Simulation summary

PBE+D3(BJ) run on Sb2Te3 (space group R-3m), sheet, 3-layer finished: theoretical energy gap = 0.27 eV; vs experimental value: bulk Sb2Te3 (tetradymite, R-3m): band gap = 0.3 eV (298 K)
HSE06@PBE run on SnSSe (space group P3m1) finished: theoretical energy gap = 1.22 eV; vs experimental value: SnSSe (alloy, P-3m1): band gap = 1.59 eV (nanostructure, diffuse reflectance)
PBE run on LiCoO2 (space group P4/mmm) finished: theoretical energy gap = 0.00 eV
PBEsol run on BaClBr (space group P4/nmm) finished: theoretical energy gap = 4.28 eV
PBEsol+D3(BJ) run on MgGaN (space group P4/nmm) finished: theoretical energy gap = 0.00 eV
optB88-vdW run on PbSnSSe (space group R3m), (11-20) facet, film 6.4 angstroms in thickness finished: theoretical energy gap = 0.47 eV
PBEsol run on rutile ZnF2, (110) facet, film 13.6 angstroms in thickness finished: theoretical energy gap = 3.09 eV; vs experimental value: bulk ZnF2 (P42/mnm): band gap = 7.0 eV
rev-vdW-DF2 run on TaWS4 (space group Cm), sheet, 1-layer slab finished: theoretical energy gap = 0.00 eV
PBE run on delafossite PdCoO2, (10-10) facet, film 5.8 angstroms in thickness finished: theoretical energy gap = 0.00 eV; vs experimental value: bulk PdCoO2 (R-3m): band gap = 0 eV (a metal, no gap)
HSE06@PBE run on wurtzite GaN (space group P63mc), (10-10) facet, film 8.4 angstroms in thickness finished: theoretical energy gap = 2.62 eV; vs experimental value: bulk GaN (wurtzite, P63mc): band gap = 3.4 eV (optical)
r2SCAN+rVV10 run on wulfenite (PbMoO4) (space group I41/a) finished: theoretical energy gap = 2.88 eV
PBEsol run on CuPt-ordered Ga2AsSb (space group R3m), (11-20) facet, film 8.3 angstroms in thickness finished: theoretical energy gap = 0.76 eV; vs experimental value: bulk GaAs0.5Sb0.5 (alloy, F-43m): band gap = 0.81 eV
HSEsol run on TaN, (11-20) film, about 7 Å thick finished: theoretical energy gap = 0.00 eV
WC run on β-Si3N4 (space group P63/m), (0001) facet, film 5.9 angstroms in thickness finished: theoretical energy gap = 2.20 eV; vs experimental value: bulk Si3N4 (amorphous): band gap = 5.0 eV (approximate value)
HSE06+D3(BJ) run on Nb2S5 (space group C2), (100) facet, film 19.5 angstroms in thickness finished: theoretical energy gap = 1.24 eV
HSE06@PBE run on InGaSe2 (space group P-3m1), sheet, 1 layer finished: theoretical energy gap = 2.35 eV